Crystal & Symmetry & Case & Method & Result & experimental value \\
\hline
ZrRuGa & P-62m & - & HSE06 hybrid DFT & theoretical band gap Eg 0.00 eV & - \\
RbHS & Cmcm & at 3 GPa, started as Ama2 & r2SCAN meta-GGA & relative enthalpy ΔH vs. the Cmcm polymorph 0.000 meV per atom & - \\
In2AlN3 & P-3m1 & +2.4% biaxial strain in the (0001) plane & r2SCAN meta-GGA & V/N 11.6 Å3/atom & - \\
SiS2 & P3_221 & at 3 GPa & HISS & V/N 19.9 Å3/atom & SiS2 (I-42d) at ambient pressure: volume = 21.34 Å³/atom (diffraction) \\
InAl3N3As & R3m & -0.75% biaxial strain in the (0001) plane & GGA-PBEsol & V/N 14.0 Å3/atom & - \\
AgMg2GaO4 & I-42m & - & MACE-MPA-0 (machine-learned potential) & V/N 13.1 Å3/atom & - \\
MoCo5 & P-62m & - & EAM (force field) & V/N 11.9 Å3/atom & - \\
WAuSe4 & P2/m & - & DFT-LDA & electronic DOS in a window of about ±0.4 eV centered on the Fermi energy 0.444 states/eV per atom & - \\
Na2ScO6Br & R-3 & on the lattice of Na2ScO6I & HSE06 hybrid DFT & theoretical lowest direct band-gap energy E_dir 2.570 eV & - \\
Zr3Sn & P6_3/mmc & - & HSE06 hybrid DFT & formation enthalpy -0.40 eV per atom & - \\
Ag2CdSnSTe3 & Cm & -2% uniaxial strain along [010] & GW (G0W0 from r2SCAN) & theoretical band gap Eg 0.54 eV & - \\
Ba2ZrSnO6 & Fm-3m & - & GGA-PBEsol & maximum phonon frequency at Γ (simulation cell) 771.5 cm^-1 & - \\
Au7Si & Fm-3m & - & HSE06 hybrid DFT & K0 140 GPa & - \\
ZrNb3S8 & P-3m1 & - & rVV10 & V/N 20.6 Å3/atom & - \\
chalcopyrite CuAlS2 & I-42d & +1.5% biaxial strain in the (110) plane & HSE06 hybrid DFT & lattice parameter along the a axis 5.352 angstrom; c-axis length 10.63 angstrom; density 3.374 g/cm^3; average nearest-neighbor distance 2.288 angstrom; shortest Al–neighbor distance in the first coordination shell 2.269 angstrom; maximum first-shell Al–neighbour separation r_max 2.278 angstrom & unstrained CuAlS2 (chalcopyrite, I-42d): a = 5.31 Å (X-ray diffraction), density = 3.47 g/cm³ \\
BaSr2Ga3Sn3H3 & R3 & - & MACE-MPA-0 (machine-learned potential) & C44 28.85 GPa; isotropic Poisson ratio (VRH) 0.223; isotropic aggregate VP 3.679 km s⁻¹; polycrystalline transverse sound velocity 2.197 km s⁻¹; Debye temperature derived from elastic moduli 255.5 K & - \\